Simulation summary

According to HSE06, Sc2MgSe4 [P-42m, #111] has a ΔHf of -1.57 eV atom⁻¹.
According to r2SCAN, the (11-20) surface of NiCo4Fe [P3m1, #156] (3.7 Å thick film) (remark: doubtful: the cells may differ in a second way, such as a distortion that only some of them made, so their differences needn't come from the stated change) has an average distance from each atom to its closest neighbor of 2.348 angstrom and a slab thickness between the outermost nuclei of 2.494 angstrom.
According to HSE12s+SOC, the (11-20) surface of AlTaTiN [P-6m2, #187] (6.0 Å thick film) has a density of states within about 0.2 eV of the Fermi energy of 0.433 states/eV per atom.
According to r2SCAN+D3(BJ), WTaS2Se2 [R3m, #160] has a ΔHf of -0.94 eV atom⁻¹.
According to r2SCAN, Cu_Ag in SnAg2BeTe4 [I-42m, #121] (1 of 8 replaced) (remark: doubtful: the average over energy may be far from the value at the Fermi level itself, and can even change the other way) has a density of states within about 0.4 eV of the Fermi energy of 0.186 states/eV per atom.
According to HSE06, Ta_Nb in NbZrTe4 [P-3m1, #164] (1 of 4 replaced) has a density of states within about 0.4 eV of the Fermi energy of 0.400 states/eV per atom.
According to TASK, GaCuZnBeS4 [I-4, #82] has a theoretical bandgap energy of 3.12 eV.
At the LDA level, TiSnSe4 [P2/c] shows a density of states within about 0.4 eV of the Fermi energy of 0.300 states/eV per atom.
At the M05 level, Hg2Mg3STe4 [Cm, #8] shows a theoretical bandgap energy of 2.39 eV.
According to PBEsol, Mg2Sc3Cu [P4/mmm] (remark: without LO-TO splitting) has a highest optical phonon frequency at Γ of 259 cm^-1.
At the TASK level, the (11-20) surface of CsLaSTe [R3m] (11.2 Å film) shows a theoretical bandgap energy of 2.82 eV.
At the PBEsol level, Mn2CrSi [Fm-3m, #225] shows a cell parameter a of 5.535 angstrom, a mass density of 7.441 g/cc, an average distance from each atom to its closest neighbor of 2.397 angstrom and a shortest interatomic distance of 2.397 angstrom.
According to HSE12s, the (010) surface of Ca5S4Se [C2/m, #12] (4.0 Å thick film) has a theoretical direct gap Eg,dir of 3.558 eV.
At the HSE03 level, Al substituting for Ga (4-fold site) in SrFeGa4 [Pmma] (1 in 16) shows a density of states within about 0.4 eV of the Fermi energy of 0.318 states/eV per atom, a near-EF spin polarization of -21.73 % and a maximum spin magnetic moment on a single atom of 2.538 Bohr magnetons.
According to r2SCAN+rVV10, the (010) surface of LaCoC2 [Cc] (13.5 Å film) has a surface energy σ of 1.60 J m-2.
According to r2SCAN, the (100) surface of AlSc2Y2N5 [C2/m, #12] (14.1 Å thick film) has a surface energy σ of 3.01 J m-2.
According to HSE06, the (11-20) surface of CoRu4Mo [P-6m2, #187] (8.1 Å thick film) (remark: doubtful: it includes the strain energy of another functional's geometry) has a surface energy σ of 2.59 J m-2.
According to r2SCAN, TaAlCoCu3 [R3m] has a density of states within about 0.4 eV of the Fermi energy of 0.454 states/eV per atom.
At the PBEsol level, the (100) surface of Sn2Zn2Ca [I4/mmm, #139] (6.7 Å thick film) shows a work function Φ of 4.17 eV.
At the SCAN+rVV10 level, neutral Pt_Si (8-fold site) in AlPt4Mg2Si3 [P-4m2, #115] (40-atom host supercell) shows a density of states within about 0.4 eV of the Fermi energy of 0.326 states/eV per atom.
At the SOGGA level, kagome-staircase V2Ni3O8 shows a maximum spin magnetic moment on a single atom of 1.494 Bohr magnetons. Experiment gives it an ordered moment of 2.4 μB (single crystal, for Ni, 0.1 K, single-crystal neutron diffraction).
At the HISS level, the (010) surface of Mg2Cd2STe3 [Cm] (6.7 Å film) shows a theoretical bandgap energy of 3.07 eV.
According to LDA, Bi4HgZnRb4Cs4 [C2/m, #12] (remark: doubtful: the gap is so narrow that the bands may be inverted) has a harmonic mean of the directional hole effective masses of 1.145 m_0.
According to r2SCAN, RuLaBa2O6 [P-1, #2] (remark: not the ground state) has a maximum spin magnetic moment on a single atom of 1.820 Bohr magnetons. Experiment gives RuLaBa2O6 (P-1) an ordered moment of 1.96 μB (powder, for Ru, neutron diffraction).
At the SCAN+rVV10 level, I_Te (next to 1 Ag and 2 In) in In5AgTe8 [P-42m, #111] (1 of 16 replaced) shows a theoretical width of the largest electronic gap close to EF of 0.430 eV and a theoretical energy separation between the highest filled and lowest empty states of 0.000 eV. Measurements on undoped In5AgTe8 (P-42m) find a band gap of 1.11 eV (optical).
According to PBEsol, HfGeO4 [I41/amd] has a compression modulus of 217 GPa. Experiment gives HfGeO4 (I41/a) a bulk modulus of 242 GPa (high-pressure angle-dispersive powder X-ray diffraction).
At the r2SCAN level, Pb2SeTe [P4/mmm] shows a cell parameter a of 4.514 angstrom and a unit-cell edge length c of 19.02 angstrom.
At the HSE06 level, Te_As (site 3 of 4) in Ga6PAs4Sb [Pmm2, #25] (1 of 8 replaced) shows a theoretical width of the largest electronic gap close to EF of 0.710 eV and a theoretical energy separation between the highest filled and lowest empty states of 0.000 eV.
According to PBEsol, Cr_W in hexagonal WN [P-6m2, #187] (1 of 18 replaced) has a density of states within about 0.4 eV of the Fermi energy of 0.501 states/eV per atom, a near-EF spin polarization of 1.49 %, a net spin magnetization integrated over the cell of 1.898 Bohr magnetons and a maximum spin magnetic moment on a single atom of 1.765 Bohr magnetons.
According to HISS, the (010) surface of Ag2GeS2Te [Imm2, #44] (17.8 Å thick film) has a theoretical bandgap energy of 1.46 eV.
At the r2SCAN level, TaAsO5 [P4/n, #85] shows a ΔHf of -2.21 eV atom⁻¹.
At the SCAN level, the (311) surface of PtK2 [Fm-3m, #225] (11.3 Å thick film) shows a theoretical bandgap energy of 0.77 eV.